Computed values

According to GGA-PBEsol, Zn2Mg2SeTe3 in R3m (-1% uniaxial strain along [11-20]) has a volume of 28.7 Å³/atom.

According to CAM-B3LYP, vacancy-ordered double perovskite Cs2PbCl6 in Fm-3m has a theoretical band gap of 5.65 eV.

At the SevenNet-l3i5 (machine-learned potential) level, Y2TiNiCu2Al3 in Amm2 shows a volume of 17.4 Å³/atom.

According to GGA-PBEsol, MgRhZn in P-62m has a density of states within about 0.2 eV of the Fermi level of 0.354 states/eV per atom, a shear modulus (Hill average) of 25.71 GPa, a Young's modulus (Hill average) of 71.65 GPa, an elastic constant C11 of 138.4 GPa, an elastic constant C12 of 92.89 GPa and an elastic constant C13 of 101.9 GPa.

According to rMS-RPBEl, CaMg5Se6 in Cm (remark: doubtful) has a hole mass (harmonic mean over directions) of 0.828 m_e.

According to r²SCANh, H8PNF2 in F-43m has a theoretical band gap of 7.36 eV.

At the HSE06 hybrid DFT level, ZrSi2C3 in Imm2 shows a theoretical smallest direct gap of 1.115 eV.

At the GGA-PBEsol level, Hf2ZrN2 in R3m shows a lowest optical phonon at the zone centre (negative if imaginary) of 68.98 cm⁻¹, a resistivity from phonons at 300 K (in the basal plane) of 108.3 μΩ cm, a resistivity from phonons at 300 K (along c) of 83.59 μΩ cm, an electron-phonon coupling constant λ of 0.902 and an electrons' mean free path at 300 K of 2.194 nm.

According to r²SCAN-L, LaMoN3 in Pmc21 has a hole mass (harmonic mean over directions) of 0.978 m_e.

At the r2SCAN meta-GGA level, Mg4PdAg2 in R-3m shows a phonon-limited resistivity at 300 K of 7.4 μΩ cm.

At the PET-OMAD-S (machine-learned potential) level, Mg2CdZnO4 in R3m (remark: without LO-TO splitting) shows a top optical phonon of 595 cm-1.

At the r²SCAN0 level, TiPdGe in F-43m shows a volume of 16.9 Å³/atom. When TiPdGe (P-62m) is measured, the volume is 15.52 Å³/atom (293 K, diffraction).

According to GGA-PBEsol, Zr2TiCo6Sn3 in Immm has an energy of mixing from ZrCo2Sn and TiCo2Sn in the Fm-3m structure of 7.075 meV/atom, a Poisson's ratio (Hill average) of 0.297, a longitudinal speed of sound in a polycrystal of 5.652 km/s, a transverse speed of sound in a polycrystal of 3.037 km/s and an elastic Debye temperature of 414.3 K.

At the PET-MAD-S 1.6+D3(BJ) (machine-learned potential) level, Sb4S2Te3Se in Pm shows a volume of 29.2 Å³/atom.

According to r2SCAN meta-GGA, L12 Ni3Fe in Pm-3m (-2% [110] uniaxial strain) has a volume of 10.7 Å³/atom. Experiment gives unstrained Ni3Fe (Pm-3m) a volume of 11.14 Å³/atom (diffraction).

According to MS0, LuZrN2 in R-3m has an energy of formation of -1.87 eV/atom.

According to r2SCAN meta-GGA, MgCd2Zn3S6 in P3m1 has a static permittivity of 8.5.

At the GGA-PBEsol level, Sc5InAlN7 in R3m shows a theoretical smallest direct gap of 1.270 eV.

According to MACE-MPA-0 (machine-learned potential), Nb2PtSi2 in Immm has a volume of 15.2 Å³/atom.

At the HSE06 hybrid DFT level, ScPt2Cu in I4/mmm shows a lowest optical phonon at the zone centre (negative if imaginary) of 111.7 cm⁻¹.

According to rev-vdW-DF2, ScHfZnIn in P4mm has an energy of formation of -0.29 eV/atom.

At the HSE06 hybrid DFT level, MgGaAl in I4mm shows a bulk modulus of 57 GPa.

According to GGA-PBEsol, ZrTiV2O8 in P1 has a density of states within about 0.4 eV of the Fermi level of 0.391 states/eV per atom, a spin polarisation near the Fermi level of 94.11 %, a shear modulus (Hill average) of 51.43 GPa, a Young's modulus (Hill average) of 141.5 GPa, a highest zone-centre vibration of the computed cell of 720.6 cm⁻¹ and a largest spin moment on one atom of 0.893 μB.

According to r2SCAN meta-GGA, MgZr3N in Pmmm (-3.6% biaxial strain parallel to (100), zero out-of-plane strain) has a mean distance to the nearest neighbour of 2.376 Å, a shortest distance from Zr to its first shell of neighbours of 2.133 Å and a longest distance from Zr to its first shell of neighbours of 2.243 Å.